Computed values

Formula & Symmetry & Case & Functional & Result & lab value \\
\hline
Sc2InGaO6 & P-3m1 & - & PBE & unit-cell edge length a 3.402 angstrom; length of lattice vector c 12.59 angstrom & - \\
GeS & - & atomically thin sheet & PBE & unit-cell edge length a 3.670 angstrom; b-axis length 4.415 angstrom; height difference Δz between the highest and lowest atoms 2.553 angstrom & - \\
hexagonal ReB2 & - & phosphorus substituting for boron, site fraction 1/16 & r²SCAN & unit-cell edge length a 2.937 angstrom; length of lattice vector c 7.505 angstrom; mean dopant-site bond length (CN = 3) 1.982 angstrom; lattice volume change on a per-atom basis 2.946 % & - \\
trigonal TiSeTe & P-3m1 & +1% biaxial strain in the (0001) plane, indexed on the ordered cell & PBE+D3(BJ) & unit-cell edge length a 3.600 angstrom; length of lattice vector c 12.76 angstrom & - \\
trigonal In2AlP2As & P3m1 & germanium substituting for aluminum, site fraction 1/4 & PBE & unit-cell edge length a 4.179 angstrom; length of lattice vector c 10.16 angstrom; mean dopant-site bond length (CN = 4) 2.527 angstrom; lattice volume change on a per-atom basis 1.074 % & - \\
orthorhombic Ni5Au7AgIn3 & Amm2 & arsenic substituting for indium (next to 10 Au and 2 Ni), site fraction 1/6 & PBEsol & unit-cell edge length a 8.978 angstrom; b-axis length 5.629 angstrom; length of lattice vector c 9.852 angstrom; mean dopant-site bond length (CN = 12) 2.841 angstrom; lattice volume change on a per-atom basis -0.327 % & - \\
orthorhombic Ti4CN3 & Pmmm & oxygen substituting for nitrogen (site 2 of 2), doped with 16.7% oxygen & PBEsol & unit-cell edge length a 2.988 angstrom; b-axis length 4.232 angstrom; length of lattice vector c 6.005 angstrom; mean dopant-site bond length (CN = 6) 2.195 angstrom; lattice volume change on a per-atom basis 0.595 % & - \\
LiCaP & P31m & Mg substituting for Li, 1 in 9 & r²SCAN & unit-cell edge length a 6.992 angstrom; length of lattice vector c 4.158 angstrom; mean dopant-site bond length (CN = 12) 3.018 angstrom; lattice volume change on a per-atom basis 0.521 % & - \\
SnSi5C6 & P3m1 & N substituting for C (site 3 of 6), 16.7% N & PBEsol & unit-cell edge length a 3.168 angstrom; length of lattice vector c 15.34 angstrom; mean dopant-site bond length (CN = 4) 1.890 angstrom; lattice volume change on a per-atom basis -1.012 % & - \\
monoclinic TiNb2Al9 & C2/m & - & PBEsol & unit-cell edge length a 9.385 angstrom; b-axis length 3.816 angstrom; length of lattice vector c 11.46 angstrom & - \\
θ-TaN & P-6m2 & - & PBE & unit-cell edge length a 2.950 angstrom; length of lattice vector c 2.898 angstrom; density 14.82 g/cm^3; ⟨d_NN⟩ 2.236 angstrom; minimum interatomic distance 2.236 angstrom & a = 2.934, c = 2.883 Å (powder XRD refinement); TaN (ε, hexagonal, P-62m): density 13800 kg/m³ \\
andalusite (Al2SiO5) & - & zinc substituting for aluminum (6-fold site), site fraction 1/8 & r²SCAN & unit-cell edge length a 7.823 angstrom; b-axis length 7.935 angstrom; length of lattice vector c 5.595 angstrom; mean dopant-site bond length (CN = 6) 2.049 angstrom; lattice volume change on a per-atom basis 1.717 % & - \\
BiSbSTe2 & - & lead substituting for bismuth in a sheet, site fraction 1/4 & PBE & unit-cell edge length a 4.231 angstrom; b-axis length 7.372 angstrom; height difference Δz between the highest and lowest atoms 7.021 angstrom; mean dopant-site bond length (CN = 6) 3.053 angstrom; per-atom area change ΔA/A_0 0.355 % & - \\
rhombohedral ScBi2AlO6 & R3 & - & PBEsol & unit-cell edge length a 5.535 angstrom; length of lattice vector c 13.78 angstrom & - \\
rhombohedral InGaMgO4 & R3m & - & PBEsol & unit-cell edge length a 3.345 angstrom; length of lattice vector c 25.30 angstrom & - \\
HfZrTaSe6 & - & atomically thin sheet & PBEsol & unit-cell edge length a 3.614 angstrom; b-axis length 18.83 angstrom; height difference Δz between the highest and lowest atoms 3.258 angstrom & - \\